DFT results

Crystal; Space group; Case; Functional; Remark; Result; experimental value
B1 SrO; -; +2.4% shear strain between [001] and [110]; HSE06+BSE; -; refractive index at 589 nm with excitons 2.083; unstrained SrO (Fm-3m): refractive index = 1.87 (average index)
Pt5Au; #123; -1.2% biaxial strain in the (001) plane; optB88-vdW; -; "density of states within about 0.2 eV of the Fermi level 1.510 states/eV per atom; mean in-plane stress, positive in tension -2.245 GPa"; -
MoN; #194; at 3 GPa; HSE06; -; density of states within about 0.2 eV of the Fermi level 0.273 states/eV per atom; -
Mo2RhC; #194; -; r²SCAN+SOC; -; density of states within about 0.2 eV of the Fermi level 0.705 states/eV per atom; -
Cd2MgSeTe2; #156; -; r²SCAN; -; "lowest optical phonon at the zone centre (negative if imaginary) 27.76 cm⁻¹; mean lattice thermal conductivity at 300 K 4.654 W/(m K); lattice thermal conductivity across the c axis at 300 K 4.951 W/(m K); mean lattice thermal conductivity at 300 K with a single isotope of each element 4.743 W/(m K)"; -
rhombohedral BaTiO3; R3m; -; GW (G0W0@PBE); -; computed band gap 3.80 eV; BaTiO3 (P4mm): band gap = 3.1 eV (bulk)
MgPb2Sn2Se5; #160; -; HISS; -; volume 26.6 Å³ per atom; -
Ti3AuAl2; #123; on the lattice of Ti3CuAl2; r²SCAN+SOC; -; density of states within about 0.2 eV of the Fermi level 0.849 states/eV per atom; -
Sn4SSeTe2; R3m; +3.6% biaxial strain in the (11-20) plane, other dimensions held; r²SCAN; doubtful: the cells may differ in a second way, such as a distortion that only some of them made, so their differences needn't come from the stated change; computed smallest direct gap 0.526 eV; -
PbO; #62; at 3 GPa; DD-r²SCANH+SOC; -; computed smallest direct gap 2.603 eV; PbO (P4/nmm) at ambient pressure: smallest direct gap = 2.84 eV (300 K, optical absorption)
TiPtHg; P4/nmm; -; r²SCAN; -; lowest optical phonon at the zone centre (negative if imaginary) 42.08 cm⁻¹; -
TiCo2Al; #225; on the lattice of TiAg2Al; PBEsol+DMFT; -; "largest lasting moment of a d shell in the paramagnet 0.739 μB; largest instantaneous moment of a d shell 1.616 μB; mass enhancement of the quasiparticles 2.828"; -